Calculated properties

Crystal & Symmetry & Case & Functional & Remark & Result & lab value \\
\hline
Al2 S1 Se1 & - & neutral Al antisite on the Se site in a sheet, 36-atom cell & rSCAN & - & work function 4.7 eV & - \\
Pd1 S4 Se2 Ta2 & - & free-standing 2D crystal & GGA-PBEsol & - & lattice constant a 3.268 Å; lattice constant b 18.23 Å; height between the outermost atoms 3.811 Å & - \\
Mg2 Pt1 Si1 & P6_3/mmc & (10-10) face, 11.1 Å film & LDA & doubtful: it includes the strain energy of another functional's geometry & surface energy 1.7 J/m² & - \\
LiZnP & F-43m & - & GGA-PBE & - & volume 16 Å³ per atom & volume 16.08 Å³/atom (diffraction) \\
γ′-AlCo3 & - & - & EAM (force field) & - & shear modulus (Hill average) 42.08 GPa; Young's modulus (Hill average) 114.2 GPa; energy of mixing from Al and Co in the Fm-3m structure 12.04 meV/atom; Poisson's ratio (Hill average) 0.357 & - \\
Co1 Ge2 Ni1 & Pmn2_1 & - & GGA-PBEsol & - & volume 13 Å³ per atom & - \\
Li4NH (lithium nitride hydride) & I4_1/a & - & GGA-PBEsol & - & mean electronic relative permittivity 5.352; long-wavelength refractive index (mean over directions) 2.313 & - \\
HgSO4 (mercuric sulfate) & Pmn2_1 & free-standing 2D crystal, 2 layers & PBE+D3(BJ) & - & ionization energy 7.1 eV & - \\
ZnS (zinc(II) sulfide) & - & thin film exposing the (10-10) face, about 10 Å thick, with O for the outermost S & GGA-PBE & - & electron affinity 4.1 eV & - \\
rhombohedral chromium(III) bromide & - & free-standing 2D crystal, 1 layer & LDA & - & electron affinity 4.6 eV & - \\
Al1 Cr1 Mo1 & I4mm & (110) face, 8.8 Å film & PW91 & doubtful & density of states within about 0.2 eV of the Fermi level 0.786 states/eV per atom & - \\
C1 Nb1 Ta1 & P3m1 & (11-20) face, 7.8 Å film & PET-OMAD-S (machine-learned potential) & - & surface energy 3.3 J/m² & - \\
Pt1 S2 Se2 Sn1 & C2/m & free-standing 2D crystal, 2 layers & PBE+D3(BJ) & - & electron affinity 5.0 eV & - \\
Al1 As5 Ga1 In3 & R3m & - & GGA-PBEsol & - & shear modulus (Hill average) 30.42 GPa; Young's modulus (Hill average) 78.11 GPa; elastic constant C11 105.3 GPa; elastic constant C12 40.07 GPa; elastic constant C13 33.70 GPa; elastic constant C33 116.9 GPa & - \\
Al2 As3 Ga2 Sb1 & Pm & - & LDA & - & formation energy -0.3 eV per atom & - \\
Hf1 Pt1 S2 Se2 & Pm & free-standing 2D crystal, 2 layers & LDA & doubtful & ionization energy 6.0 eV & - \\
Au3 Bi1 In2 Pd6 & Fmmm & Cd dopant on an Au site (next to 4 Bi and 8 Pd), 1 in 6 & GGA-PBEsol & - & density of states within about 0.4 eV of the Fermi level 0.414 states/eV per atom & - \\
CuTaS3 & Pnma & - & AM05 & doubtful: it includes the strain energy of another functional's geometry & formation energy -0.7 eV per atom & - \\
MgZnO2 & I41/amd & - & GGA-PBEsol & - & calculated band gap 1.7 eV & MgZnO2 (alloy, P63mc): band gap 4.5 eV (film) \\
V3Bi2 & R-3m & - & PET-MAD-S 1.6 (machine-learned potential) & - & volume 19 Å³ per atom & - \\
SnGeS2 & Cm & (010) surface, 5.9 Å film & GGA-PBEsol & - & ionization energy 4.4 eV & - \\
Mg2 O3 Zn1 & - & thin film exposing the (10-10) face, about 10 Å thick ({211} on the underlying cubic axes), with Cd for the outermost Mg & GGA-PBEsol & - & mean distance to the nearest neighbour 2.062 Å; height between the outermost atoms 9.866 Å; distance from a replaced site to the nearest atom of the rest of the film 2.182 Å & - \\
CrFeN2 & P3m1 & - & GGA-PBE & - & density of states within about 0.4 eV of the Fermi level 0.729 states/eV per atom; spin polarisation near the Fermi level 3.79 %; largest spin moment on one atom 1.722 μB & - \\
Cu1 Ni1 & Pm-3m & - & GGA-PBEsol & - & mean Fermi velocity 2.101 10⁵ m/s; largest spin moment on one atom 0.166 μB & - \\